{"compound": "tetragonal TiNbZn₆", "space_group": "P4/mmm", "method": "DFT (r2SCAN)", "atomic volume [Å^3/atom]": 14.8}
{"compound": "monoclinic Y₅Ir₂O₁₂", "space_group": "C2/m", "method": "DFT (r2SCAN)", "atomic volume [Å^3/atom]": 13.2}
{"compound": "hexagonal Sc₂PTe", "space_group": "P6₃/mmc", "method": "DFT (r2SCAN)", "atomic volume [Å^3/atom]": 21.8}
{"compound": "PbPd2O4", "space_group": "I41/a", "method": "DFT (r2SCAN)", "atomic volume [Å^3/atom]": 12.2}
{"compound": "monoclinic BaUMoO₆", "space_group": "C2/c", "method": "r2SCAN+U", "atomic volume [Å^3/atom]": 16.9}
{"compound": "Na5PoO6", "space_group": "C2/m", "method": "DFT (r2SCAN)", "atomic volume [Å^3/atom]": 12.9}
{"compound": "orthorhombic K₂SrCu(NO₂)₆", "space_group": "Fmmm", "method": "DFT (r2SCAN)", "atomic volume [Å^3/atom]": 13.4, "observed": "volume = 13.56 Å³/atom (diffraction)"}
{"compound": "orthorhombic ordered Cs₀.₇₅Rb₀.₂₅Au", "space_group": "Pmmm", "method": "DFT (r2SCAN)", "atomic volume [Å^3/atom]": 37.9}